Within mBEEF, Ge1 Mn2 (P6_3/mmc, hexagonal) (-1% uniaxial strain along [0001]) (remark: doubtful) is found to have an energy difference ΔE with respect to the unstrained lattice of 1.881 meV/atom and a uniaxial stress (+ tensile, − compressive) of -3.120 GPa.
Al3 As1 In2 P4 (R3m, rhombohedral) (+1.6% biaxial strain in the (0001) plane, other dimensions held) was studied in hybrid DFT (HSE06), where its calculated bandgap equals 1.6 eV.
Within OFR2, Ge1 Pd1 Ti1 (Pnma, orthorhombic) (remark: doubtful: it includes the strain energy of another functional's geometry) is found to have a formation energy from the elements of -0.7 eV atom⁻¹.
cubic CsPbBr3 (-4.5% uniaxial strain along [001]) was studied in DFT (r2SCAN), where its atomic volume equals 40 Å³/atom. In experiments on unstrained CsPbBr3 (Pm-3m), the volume is 40.45 Å³/atom (diffraction).
Within r2SCAN+D3(BJ), Pt1 S8 Ti3 (P-3m1, trigonal) (on the lattice of Hf3PtS8) is found to have an average nearest-neighbor distance of 2.451 Å and a mean Ti-site bond distance (CN = 6) of 2.468 Å.
Within DFT-PBEsol, Cu2 La1 O4 (I4_1/a, tetragonal) is found to have an atomic volume of 12 Å³/atom.
gray Se (+3% shear strain between [11-20] and [0001]) was studied in HSE06+D3, where its CBM effective mass equals 0.35 mₑ.
O6 Sr1 Te1 Zr1 (P312, trigonal) was studied in hybrid DFT (HSE06), where its atomic volume equals 15 Å³/atom.